DFT results

## hcp technetium
vdW-DF results
V/N: 15.0 A^3/atom
experiment: volume 14.30 Å³/atom (diffraction)

## ordered MgS<sub>0.6</sub>Te<sub>0.4</sub> (I-4m2, tetragonal), (100) surface, film thickness 4.3 Å
HSE06 hybrid DFT results
computed minimum vertical band gap: 2.625 eV

## Nb<sub>2</sub>CSb MAX phase (P6<sub>3</sub>/mmc, hexagonal)
r2SCAN meta-GGA results
V/N: 16.0 A^3/atom

## TaAgS<sub>3</sub> (Pnma, orthorhombic)
DFT (PBEsol) results
computed minimum vertical band gap: 0.417 eV

## AlSb (F-43m)
PBE+D4 results
incompressibility: 55 GPa
experiment: bulk modulus 58 GPa (zincblende)

## InBAs<sub>2</sub> (P3m1, trigonal), (11-20) surface, film thickness 5.6 Å
MACE-MPA-0 (machine-learned potential) results
surface energy γ: 0.00 J/m2

## Hg2Zn3SeTe4 (Imm2), (010) surface, 8.7 Å film
DFT-LDA results
valence band maximum below the vacuum level: 5.05 eV

## PtSeTe (P3m1, trigonal)
DFT (PBEsol) results
density of states within about 0.4 eV of the Fermi energy: 0.327 states/eV per atom